compound & symmetry & system & method & remark & result & observed \\
\hline
beta-zirconium nitride chloride & - & (0001) face & r²SCAN+rVV10 & - & IE (semilocal DFT) 6.84 eV; semi-local DFT electron affinity (EA) 4.78 eV & - \\
Ni2SbTe2 & P6_3/mmc, No. 194 & (0001) face & RPBE & - & RPBE adsorption energy of C 4.83 eV; DFT-RPBE CH3 adsorption energy 1.54 eV; C adsorption energy minus CH3 adsorption energy (RPBE) 3.29 eV & - \\
MoNi6Si & Cmmm & - & r2SCAN meta-GGA & - & V/N 11.0 Å³ per atom & - \\
B2 LuMg & Pm-3m, No. 221 & - & r2SCAN meta-GGA & - & V/N 25.7 Å³ per atom & volume 25.89 Å³/atom (diffraction) \\
La3GdO6 & Pm & interstitial O & r2SCAN meta-GGA & - & binding energy (BE) of one additional O atom 0.06 eV; excess volume of the cell with one added O atom over the pristine cell 16.5 Å^3; change in total cell magnetisation on addition of one oxygen atom 0.00 μB & - \\
Ru2AuAl3 & P4/mmm, No. 123 & (001) face & r2SCAN meta-GGA & on the Au side of (001), nearest to Au & kinetic barrier to dissociative adsorption of H2 gas with the r2SCAN meta-GGA 0.70 eV; H2 dissociation TS energy (r2SCAN) 0.70 eV; H2 dissociated-state energy with the fragments next to each other (r2SCAN meta-GGA) -0.13 eV & - \\
Si2P2S & P4_2/mnm, No. 136 & - & r2SCAN meta-GGA & - & magnetization M 0.00 μB/atom & - \\
CsLaSe2 & R-3m, No. 166 & - & r2SCAN meta-GGA & - & ε_elec from r2SCAN 4.83 & - \\
Tl in Cu at 250 °C & - & - & PBEsol barriers and modes in the five-frequency model & - & decimal logarithm of the solute diffusion coefficient in square centimetres per second -19.15 & - \\
BaMg2Sb2 & Pnma, No. 62 & - & r2SCAN meta-GGA & - & V/N 31.8 Å³ per atom & BaMg2Sb2 (P-3m1): volume 31.92 Å³/atom (diffraction) \\
Rb2PdBr4 & P4/mmm & - & derived from HSE06, and from the study of doping limits (r²SCAN+rVV10, against HSE06's band edges) & - & Fermi energy range ΔEF between the two doping limits 1.27 eV & - \\
cubic lead magnesium tungstate & - & - & r²SCAN+rVV10 & - & electron band mass 1.25 m₀ & - \\
phosphorus oxynitride (PON) & P222_1, No. 17 & - & r2SCAN meta-GGA & - & theoretical Eg^dir 6.13 eV & - \\
TlAlO2 & Pna2_1, No. 33 & - & HSE06 hybrid DFT & - & theoretical Eg^dir 3.65 eV & - \\
β-zirconium monosilicide & - & (001) face & r²SCAN+rVV10 & - & E_vac − EF 3.62 eV & - \\
HgTa2O6 & P-31m, No. 162 & (0001) face, another cut & r²SCAN+rVV10 & may be polar & E_surf 1.40 J/m^2 & - \\